First-principles data

Q: What does r2SCAN give for the point defect Au$_{Ge}$ in Mg$_{2}$GeO$_{4}$ [Fd$\bar{3}$m] (1/8 substitution)?
A: The unit-cell parameter a is 8.302 Å, the average distance from the dopant site to its 4 nearest neighbors is 2.030 Å and the relative variation of the volume per atom is 1.986 %.

Task: estimate the r2SCAN result for Mo2Ga2C [P63/mmc].
Answer: unit-cell parameter a 3.041 Å and lattice constant c 18.01 Å
In the lab, it shows a = 3.033, c = 18.081 Å.

Task: estimate the r2SCAN result for Y2CuTe [P21/m].
Answer: unit-cell parameter a 4.096 Å, b 4.379 Å and lattice constant c 11.58 Å

Task: estimate the PBEsol result for the point defect In$_{Al}$ (next to 4 Co and 4 Fe) in Fe$_{3}$CoAl$_{4}$ [P4/mmm] (1/16 substitution).
Answer: unit-cell parameter a 2.857 Å, lattice constant c 11.44 Å, average distance from the dopant site to its 8 nearest neighbors 2.552 Å and relative variation of the volume per atom 1.921 %

Q: What does r2SCAN give for the point defect Ti$_{Hf}$ in Be$_{2}$Hf [P6/mmm] (1/12 substitution)?
A: The unit-cell parameter a is 3.777 Å, the lattice constant c is 3.141 Å, the average distance from the dopant site to its 12 nearest neighbors is 2.637 Å and the relative variation of the volume per atom is -0.997 %.

Task: estimate the PBEsol result for the point defect Cd$_{Mg}$ in Mg$_{2}$ZnGa$_{9}$ [P4/mmm] (1/4 substitution).
Answer: unit-cell parameter a 4.137 Å, lattice constant c 12.36 Å, average distance from the dopant site to its 12 nearest neighbors 2.957 Å and relative variation of the volume per atom 1.103 %

Q: What does r2SCAN give for the point defect Sb$_{Se}$ (5-fold site) in MnSe [Amm2] (1/12 substitution)?
A: The unit-cell parameter a is 3.806 Å, the b is 11.63 Å, the lattice constant c is 6.466 Å, the average distance from the dopant site to its 5 nearest neighbors is 2.753 Å and the relative variation of the volume per atom is 0.194 %.

Task: estimate the r2SCAN result for the point defect P$_{O}$ (site 2 of 4) in CaTiGe$_{2}$O$_{7}$ [C2] (1/21 substitution).
Answer: unit-cell parameter a 6.894 Å, b 8.532 Å, lattice constant c 4.903 Å, average distance from the impurity site to its closest neighbour 2.176 Å and relative variation of the volume per atom 4.301 %

Q: What does r2SCAN give for the point defect K$_{Cs}$ in CsSnTe$_{2}$S [P$\bar{1}$] (dopant: K, 25%)?
A: The unit-cell parameter a is 7.419 Å, the b is 8.060 Å, the lattice constant c is 8.079 Å, the average distance from the dopant site to its 2 nearest neighbors is 3.269 Å and the relative variation of the volume per atom is -1.461 %.

Task: estimate the r2SCAN result for NbMoPt$_{4}$ [Pmmm].
Answer: unit-cell parameter a 2.784 Å, b 3.966 Å, lattice constant c 8.417 Å, mass per unit volume 17.32 g/cc, average nearest-neighbour interatomic distance 2.760 Å and average distance between Nb and its 12 nearest neighbours 2.804 Å

Q: What does r2SCAN give for the point defect Si$_{Ga}$ in Sc$_{2}$Pt$_{2}$Ga [Immm] (1/6 substitution)?
A: The unit-cell parameter a is 4.224 Å, the b is 5.475 Å, the lattice constant c is 7.819 Å, the average distance from the dopant site to its 4 nearest neighbors is 2.518 Å and the relative variation of the volume per atom is -0.389 %.

Task: estimate the r2SCAN result for the point defect Ga$_{Zn}$ in TaRh$_{2}$Zn [I4/mmm] (1/8 substitution).
Answer: unit-cell parameter a 4.076 Å, lattice constant c 6.991 Å, average distance from the dopant site to its 12 nearest neighbors 2.754 Å and relative variation of the volume per atom 0.110 %

Task: estimate the r2SCAN result for the point defect P$_{Sb}$ (next to 4 In) in In$_{3}$Ga$_{3}$As$_{4}$Sb$_{2}$ [Pmm2] (1/4 substitution).
Answer: unit-cell parameter a 4.228 Å, b 4.229 Å, lattice constant c 18.01 Å, average distance from the dopant site to its 4 nearest neighbors 2.560 Å and relative variation of the volume per atom -2.813 %

Q: What does HSE06 give for KLaS$_{2}$ [R$\bar{3}$m]?
A: The unit-cell parameter a is 4.282 Å, the lattice constant c is 22.04 Å, the mass per unit volume is 3.447 g/cc, the average nearest-neighbour interatomic distance is 2.999 Å and the min. internuclear distance is 2.908 Å.
Experimentally, it has a = 4.265, c = 21.929 Å (300 K, diffraction).

Task: estimate the r2SCAN result for the point defect As$_{Au}$ in α-TiAu (1/16 substitution).
Answer: unit-cell parameter a 3.335 Å, lattice constant c 6.068 Å, average distance from the dopant site to its 14 nearest neighbors 3.036 Å and relative variation of the volume per atom 0.246 %

Q: What does r2SCAN give for tetragonal SFMO [No. 87]?
A: The unit-cell parameter a is 5.558 Å, the lattice constant c is 7.933 Å, the mass per unit volume is 5.733 g/cc, the average nearest-neighbour interatomic distance is 2.086 Å and the min. internuclear distance is 1.938 Å.
As measured, it has a = 5.58, c = 7.9 Å (double perovskite) and a density of 5714 kg/m³ (tetragonal double perovskite).

Q: What does r2SCAN give for the point defect Al$_{Zn}$ (9-fold site) in Pt$_{2}$Zn$_{3}$Sn$_{2}$ [P6$_{3}$/mmc] (1/18 substitution)?
A: The unit-cell parameter a is 4.333 Å, the lattice constant c is 15.63 Å, the average distance from the dopant site to its 9 nearest neighbors is 2.711 Å and the relative variation of the volume per atom is 0.048 %.

Q: What does HSE06 give for CsAlCl$_{4}$ [Pnma]?
A: The unit-cell parameter a is 11.90 Å, the b is 7.258 Å and the lattice constant c is 9.633 Å.
As measured, it has a = 11.641, b = 7.116, c = 9.373 Å (diffraction, on the paper's own axes).

Q: What does HSE06 give for the point defect Ca$_{Ba}$ (site 1 of 2) in Ba$_{2}$WO$_{5}$ [Pnma] (1/8 substitution)?
A: The unit-cell parameter a is 7.448 Å, the b is 5.715 Å, the lattice constant c is 11.32 Å, the average distance from the dopant site to its 10 nearest neighbors is 2.812 Å and the relative variation of the volume per atom is -1.828 %.

Task: estimate the r2SCAN result for the point defect Bi$_{Te}$ (next to 4 Zn) in MgCdZn$_{2}$Te$_{4}$ [P3m1] (1/16 substitution).
Answer: unit-cell parameter a 4.440 Å, lattice constant c 14.83 Å, average distance from the dopant site to its 4 nearest neighbors 2.725 Å and relative variation of the volume per atom 0.502 %

Q: What does r2SCAN give for Sb substituting for Si in Cu2ZnSiS4 [Pc] (1 in 4)?
A: The unit-cell parameter a is 6.179 Å, the b is 6.443 Å, the lattice constant c is 9.683 Å, the average distance from the dopant site to its 4 nearest neighbors is 2.515 Å and the relative variation of the volume per atom is 3.442 %.

Q: What does r2SCAN give for Hf$_{3}$Ir$_{3}$GaGe$_{2}$ [P$\bar{6}$2m]?
A: The unit-cell parameter a is 6.529 Å, the lattice constant c is 3.988 Å, the mass per unit volume is 14.97 g/cc, the average nearest-neighbour interatomic distance is 2.606 Å and the min. internuclear distance is 2.510 Å.

Q: What does rVV10 give for ordered GaTe$_{0.25}$Se$_{0.75}$ [Pmn2$_{1}$]?
A: The unit-cell parameter a is 3.932 Å, the b is 16.40 Å and the lattice constant c is 6.788 Å.

Task: estimate the HSE06 result for Cd$_{4}$Hg$_{2}$SeTe$_{5}$ [P3m1].
Answer: unit-cell parameter a 4.596 Å and lattice constant c 22.46 Å

Q: What does r2SCAN+D3(BJ) give for Pt$_{5}$S$_{2}$Se$_{3}$Te$_{5}$ [P3m1]?
A: The unit-cell parameter a is 3.870 Å and the lattice constant c is 25.28 Å.

Task: estimate the PBEsol result for a (10-10) film of Ti2Sn (about 8 Å thick).
Answer: unit-cell parameter a 4.692 Å, b 5.564 Å, average nearest-neighbour interatomic distance 2.699 Å and vertical distance between the top and bottom atoms 7.119 Å

Task: estimate the r2SCAN result for the point defect Ga$_{Zn}$ (site 1 of 2) in MgHgZn$_{2}$Te$_{4}$ [I$\bar{4}$] (1/8 substitution).
Answer: unit-cell parameter a 6.416 Å, lattice constant c 12.38 Å, average distance from the dopant site to its 4 nearest neighbors 2.685 Å and relative variation of the volume per atom 1.161 %

Task: estimate the r2SCAN result for Hg substituting for Na in juangodoyite Na2CuC2O6 [P21/c] (1 in 8).
Answer: unit-cell parameter a 5.581 Å, b 8.138 Å, lattice constant c 6.183 Å, average distance from the dopant site to its 6 nearest neighbors 2.452 Å and relative variation of the volume per atom 0.805 %

Q: What does r2SCAN give for the point defect In$_{Cd}$ (site 4 of 7) in Cd$_{7}$S$_{6}$Se [P1] (1/14 substitution)?
A: The unit-cell parameter a is 4.209 Å, the b is 9.373 Å, the lattice constant c is 10.26 Å, the average distance from the dopant site to its 4 nearest neighbors is 2.576 Å and the relative variation of the volume per atom is 1.209 %.

Task: estimate the r2SCAN result for the point defect Au$_{Pd}$ in Mg$_{2}$YPd [Cmcm] (1/6 substitution).
Answer: unit-cell parameter a 4.213 Å, b 10.18 Å, lattice constant c 8.254 Å, average distance from the dopant site to its 9 nearest neighbors 2.877 Å and relative variation of the volume per atom 0.700 %

Q: What does r2SCAN give for As substituting for Sn (site 4 of 6) in AuCuInSn3 [P3m1] (1 in 18)?
A: The unit-cell parameter a is 4.353 Å, the lattice constant c is 17.02 Å, the average distance from the dopant site to its 3 nearest neighbors is 2.515 Å and the relative variation of the volume per atom is -0.511 %.

Task: estimate the r2SCAN result for the point defect Re$_{Mo}$ (12-fold site) in Mo$_{3}$Al$_{8}$ [C2/m] (1/9 substitution).
Answer: unit-cell parameter a 9.141 Å, b 3.636 Å, lattice constant c 10.02 Å, average distance from the dopant site to its 12 nearest neighbors 2.767 Å and relative variation of the volume per atom -0.360 %